{"formula": "C₆H₄BrNO₃", "sg": "P2₁/c, No. 14", "case": "at 3 GPa", "xc": "r²SCAN+D3(BJ)", "mean electron mass [m_e]": 1.45}
{"formula": "Hg5Cd2Te7", "sg": "R-3m", "case": "on the lattice of Hg5Zn2Te7", "xc": "r2SCAN", "remark": "doubtful", "density of states within about 0.4 eV of the Fermi level [states/eV per atom]": 0.436}
{"formula": "CoGa₂Hf", "sg": "Cmcm, No. 63", "xc": "LDA", "remark": "doubtful: it includes the strain energy of another functional's geometry", "energy of formation [eV/atom]": -0.58}
{"formula": "BaCdAsF", "sg": "P4/nmm", "xc": "evGW0@PBEsol", "calculated smallest direct gap [eV]": 1.632}
{"formula": "AlB₆Sb₇", "sg": "R3, No. 146", "xc": "r²SCANh", "calculated band gap [eV]": 1.29}
{"formula": "F₆Li₂Te", "sg": "P-31c, No. 163", "xc": "PBEsol", "mean electron mass [m_e]": 1.68}
{"formula": "SrGe5Te6", "sg": "C2/m", "xc": "HSE06", "density [g/cm³]": 5.848, "mean distance to the nearest neighbour [Å]": 2.895, "lattice constant a [Å]": 7.582, "lattice constant b [Å]": 12.88, "lattice constant c [Å]": 7.465, "β of the conventional cell [°]": 108.7}
{"formula": "AlHf₂NbO₈", "sg": "I-4m2, No. 119", "case": "under biaxial strain of -2.4% in the (001) plane", "xc": "DD-RSH-CAM", "onset of strong absorption (10 per μm) [eV]": 6.615, "reflectance at 589 nm [%]": 10.42, "refractive index at 589 nm": 1.953, "extinction coefficient at 589 nm": 0.000, "refractive index at 193 nm": 2.406, "extinction coefficient at 193 nm": 0.102}
{"formula": "Co₂Cr₂Nb₃V", "sg": "Cmcm, No. 63", "xc": "r2SCAN", "energy of formation [eV/atom]": 0.08}
{"formula": "Al₃AsBP₃", "sg": "P3m1, No. 156", "xc": "MACE-MPA-0 (machine-learned potential)", "lowest optical phonon at the zone centre (negative if imaginary) [cm⁻¹]": 66.07}
{"formula": "Al2GeSe", "sg": "I-42d", "case": "-0.8% biaxial strain in the (001) plane", "xc": "DD-r²SCANH", "calculated smallest direct gap [eV]": 2.138}
{"formula": "HfS₂SnTe₂", "sg": "Imma, No. 74", "xc": "PET-MAD-S 1.6 (machine-learned potential)", "lowest optical phonon at the zone centre (negative if imaginary) [cm⁻¹]": 43.39}
{"formula": "CGePb", "sg": "I-4m2, No. 119", "xc": "PBEsol", "volume [Å³/atom]": 19.5}
{"formula": "CaGa", "sg": "Pnma, No. 62", "xc": "r2SCAN", "energy of formation [eV/atom]": -0.53}
{"formula": "zircon-type GdO₄V", "xc": "DD-RSH-CAM", "calculated band gap [eV]": 5.82}
{"formula": "Br₆Cd₃HfSe₂", "sg": "P2₁/c, No. 14", "case": "in the Hg₃HfSe₂Br₆ lattice", "xc": "r2SCAN", "calculated band gap [eV]": 2.72}
{"formula": "Fe8InGaAl6", "sg": "Fmmm", "case": "no spin", "xc": "r2SCAN", "remark": "doubtful: it includes the strain energy of another functional's geometry", "energy relative to the ferromagnetic start [meV per Fe atom]": 110.2}
{"formula": "NaRuS₂", "sg": "P-3m1, No. 164", "xc": "revTPSS", "density of states within about 0.2 eV of the Fermi level [states/eV per atom]": 1.069, "mean Fermi velocity [10⁵ m/s]": 1.928}
{"formula": "Co₂FeNPt", "sg": "P4/mmm, No. 123", "case": "under biaxial strain of +2% in the (001) plane", "xc": "LDA", "density of states within about 0.2 eV of the Fermi level [states/eV per atom]": 1.046, "spin polarisation near the Fermi level [%]": -47.81, "largest spin moment on one atom [μB]": 2.301, "energy relative to the unstrained cell [meV/atom]": 13.63, "mean in-plane stress, positive in tension [GPa]": 9.876}
{"formula": "NiPdSi₄Ti₂", "sg": "Pm, No. 6", "case": "uniaxial strain ε = -2.4% along [010]", "xc": "r2SCAN", "volume [Å³/atom]": 13.7}
{"formula": "ordered Hf₀.₅Zr₀.₅Fe₂", "sg": "F-43m, No. 216", "case": "uniaxial strain ε = +2% along [001]", "xc": "LDA", "density of states within about 0.2 eV of the Fermi level [states/eV per atom]": 1.373, "spin polarisation near the Fermi level [%]": -18.20, "largest spin moment on one atom [μB]": 1.272, "magnetocrystalline anisotropy (positive for an easy axis) [meV/atom]": 0.034, "magnetocrystalline anisotropy per volume (positive for an easy axis) [MJ/m³]": 0.414, "orbital moment of the most magnetic element [μB]": 0.063}
{"formula": "AlCrHfRu", "sg": "F-43m, No. 216", "case": "+2.4% biaxial strain in (111), no Poisson relaxation", "xc": "HSE06", "net moment [μB/atom]": 0.75}
{"formula": "SZn", "sg": "P6₃mc, No. 186", "case": "uniaxial strain ε = -1.2% along [11-20]", "xc": "Stillinger-Weber (force field)", "energy relative to the unstrained cell [meV/atom]": 0.614, "uniaxial stress, positive in tension [GPa]": -0.844}
{"formula": "Co₅Ir₂Ni₃", "sg": "P3m1, No. 156", "xc": "PBEsol", "net moment [μB/atom]": 1.07}
{"formula": "Fe2Au3Ge", "sg": "P63/mmc", "xc": "r²SCAN-L", "density of states within about 0.4 eV of the Fermi level [states/eV per atom]": 0.735, "spin polarisation near the Fermi level [%]": -58.23, "largest spin moment on one atom [μB]": 3.105}
{"formula": "Al₅Cu₂Ir₂Ni", "sg": "Cm, No. 8", "case": "in the Co₂NiCu₂Al₅ lattice", "xc": "HSEsol", "density of states within about 0.2 eV of the Fermi level [states/eV per atom]": 0.285}
{"formula": "hexagonal close-packed Kr", "xc": "r²SCAN+D3(BJ)", "calculated band gap [eV]": 8.07, "measured": "Kr (solid, Fm-3m): band gap 11.62 eV (4.2 K, exciton absorption series limit)"}
{"formula": "PuSn3", "sg": "Pm-3m", "xc": "PBEsol", "remark": "not the ground state", "energy of formation [eV/atom]": -0.52}
{"formula": "SrCaSb4O8", "sg": "Cm", "xc": "rev-vdW-DF2", "energy of formation [eV/atom]": -2.05}
{"formula": "beta-O₃Te", "case": "[1-100], [11-20] shear strain component = +6.75%", "xc": "r²SCAN-L", "calculated band gap [eV]": 1.58, "measured": "unstrained O3Te (R-3c): optical gap 3.1 eV (at an unstated temperature, by diffuse reflectance)"}
{"formula": "SeSiTa₂Te", "sg": "P3m1, No. 156", "case": "uniaxial strain ε = +2% along [1-100]", "xc": "rev-vdW-DF2", "density of states within about 0.2 eV of the Fermi level [states/eV per atom]": 0.280, "energy relative to the unstrained cell [meV/atom]": 3.260, "uniaxial stress, positive in tension [GPa]": 2.436}
{"formula": "KBrI6", "sg": "C2/m", "xc": "PBEsol", "energy of formation [eV/atom]": -0.65}